Computed values

InGa5Sb6 (space group P3m1) by MACE-MPA-0+D3(BJ) (machine-learned potential) -> compression modulus 53 GPa
SnGe2Si (space group Pmm2) by DFT-HSE06 -> highest phonon frequency at q = 0 for the cell used in the calculation 375.3 1/cm
MnWO₄ (manganese tungstate) (space group P1̄, triclinic) by DFT-r2SCAN (remark: not the ground state; doubtful: two programs disagree under PBEsol) -> maximum local spin moment 4.286 μ_B; vs expt.: MnWO4 (wolframite, monoclinic P2/c): ordered moment = 4.5 μB (for Mn, 9 K, neutron diffraction)
VNi₅ intermetallic (space group P6̄2m, hexagonal) by DFT-HSE06 -> DOS near E_F (about ±0.2 eV) 0.672 states/eV per atom
K4NiP2S8 (space group P-1) by DFT-PBEsol (remark: doubtful) -> effective mass of electrons 2.22 mₑ
CdZn₄STe₄ (space group I4̄, tetragonal) by PBEsol+D3(BJ) -> calculated minimum vertical band gap 1.023 eV
Ta₂Nb₂GeSi (space group P4mm, tetragonal) by PET-OMat-S (machine-learned potential) -> minimum optical phonon frequency ω_min at the Γ point (imaginary modes negative) 72.55 1/cm
Ca₂Mn₃AgGe₄ (calcium manganese silver germanide) (space group C222, orthorhombic) by SevenNet-l3i5 (machine-learned potential) -> compression modulus 60 GPa
SnGe2SiSe8 (space group P-4) by DFT-PBEsol -> ΔH_f -0.28 eV atom⁻¹
AgBO2 (space group C2/m) by r2SCAN+rVV10 -> m_h* (harmonic average over directions) 2.039 mₑ
L12 NiPt3 (space group Pm-3m) by TM -> DOS near E_F (about ±0.2 eV) 1.487 states/eV per atom, average Fermi velocity 3.029 10⁵ m/s, maximum local spin moment 0.818 μ_B
Sn3GeS8 (space group P1) by PET-MAD-S 1.6 (machine-learned potential) -> transverse elastic wave velocity in the polycrystal 1.441 km s⁻¹, Debye temperature (elastic) 156.7 K
AgInTe2 (space group I-42m), +1% biaxial strain in the (110) plane, other dimensions held by DFT-r2SCAN -> calculated minimum vertical band gap 1.330 eV; vs expt.: unstrained AgInTe2 (I-42d): smallest direct gap = 1.12 eV (300 K, absorption)
Ir₂CuAl₄ intermetallic (space group R3̄m, rhombohedral) by DFT-HSE06 -> DOS near E_F (about ±0.2 eV) 0.175 states/eV per atom, shear modulus (VRH average) 79.79 GPa, aggregate Young's modulus Y (VRH) 207.3 GPa, elastic stiffness constant C11 307.6 GPa, elastic stiffness constant C12 138.3 GPa, elastic stiffness constant C13 93.08 GPa
MgRh₂B₂ (magnesium rhodium boride) (space group I4/mmm, tetragonal) by MACE-MPA-0 (machine-learned potential) -> volume per atom 11.8 A^3/atom
TeO3 (space group R-3c), +3% uniaxial strain along [0001] by r2SCAN+D3(BJ) (remark: without LO-TO splitting) -> highest phonon wavenumber at q = 0 (without LO–TO splitting) 833 1/cm
LiHSe (lithium hydrogen selenide) (space group R3m, rhombohedral) by DFT-HSE06 -> calculated minimum vertical band gap 3.874 eV
Na₂LaBiSe₂S₂ (space group P2/m, monoclinic) by DFT-PBEsol -> ΔH_f -1.25 eV atom⁻¹
TaPt₂ intermetallic (space group I4/mmm, tetragonal) by HSE12s -> calculated bandgap energy 0.00 eV
ordered Al₀.₇₅Ga₀.₂₅O (space group P1, triclinic) by DFT-PBEsol -> volume per atom 14.9 A^3/atom
YInGa₂N₄ (yttrium indium gallium nitride) (space group P3m1, trigonal) by DFT-r2SCAN -> density ρ 5.888 g cm⁻³, mean nearest-neighbour (NN) spacing 2.032 Å, a-axis length 3.419 Å, cell parameter along the c axis 11.12 Å, ⟨d_NN⟩ (Y site, 4-fold coordination) 2.201 Å
Ag₂InGaSe₄ (silver indium gallium selenide) (space group I4̄, tetragonal) by PBE0 -> calculated minimum vertical band gap 1.811 eV; vs expt.: AgGa0.5In0.5Se2 (alloy, I-42d): band gap = 1.4 eV (optical transmission edge)
Sc₄CuRuAg₄ intermetallic (space group Cmmm, orthorhombic) by DFT-r2SCAN -> ΔH_f -0.35 eV atom⁻¹
FeGa (space group P6/mmm) by r2SCAN+SOC -> net magnetic moment μ 1.00 μB/atom
AuZn₂Ga intermetallic (space group P4/mmm, tetragonal) by r2SCAN+SOC -> ΔH_f -0.10 eV atom⁻¹
AlSc₂In₂N₅ (aluminum scandium indium nitride) (space group Imm2, orthorhombic) by PET-OMat-S (machine-learned potential) (remark: without LO-TO splitting) -> highest phonon wavenumber at q = 0 (without LO–TO splitting) 638 1/cm
TiMo3S6Te2 (space group P3m1) by rVV10 -> elastic stiffness constant C33 53.42 GPa, elastic stiffness constant C44 9.14 GPa, polycrystalline Poisson's ratio ν (Hill average) 0.272
Sr2CN2O (space group R-3m) by MACE-MPA-0 (machine-learned potential) -> volume per atom 17.5 A^3/atom
FrLaS₂ (francium lanthanum sulfide) (space group P6₃/mmc, hexagonal) by HSEsol -> calculated bandgap energy 3.26 eV
W₃S₈O (space group Cmmm, orthorhombic), pressurized to 4 GPa by DFT-r2SCAN -> minimum optical phonon frequency ω_min at the Γ point (imaginary modes negative) -469.6 1/cm
TiPb intermetallic (space group Cmcm, orthorhombic) by DFT-HSE06 -> volume per atom 21.6 A^3/atom
Sr₃TaVO₈ (strontium tantalum vanadium oxide) (space group R3m, rhombohedral), lattice parameters set to Sr₃VAsO₈ values by DFT-r2SCAN -> mean nearest-neighbour (NN) spacing 1.922 Å, ⟨d_NN⟩ (Ta site, 4-fold coordination) 1.825 Å